First-principles data

Formula, Space group, System, Theory, Theoretical band gap Eg [eV], experimental value
tetragonal CrFeCoGe, "I-4m2, no. 119", -, r²SCAN, 0.0, -
orthorhombic TlNiMn2O6, "Immm, no. 71", -, r²SCAN, 0.0, -
monoclinic Fe2NiIrPt, "Cm, no. 8", -, r²SCAN, 0.0, -
monoclinic Cs2TeS3, "Cc, no. 9", -, HSE06 with spin-orbit coupling, 3.3, -
tetragonal CeCoSi, "P4/nmm, no. 129", without spin polarization, GGA-PBE, 0.0, "CeCoSi (P4/nmm): band gap = 0 eV (a metal, no gap)"
triclinic Li8Sb2O9, "P-1, no. 2", -, evGW0, 6.3, -
hexagonal HfCoGa, "P-62m, no. 189", -, r²SCAN, 0.0, -
orthorhombic Ba2LuO3F, "Pnma, no. 62", -, HSEsol, 4.9, -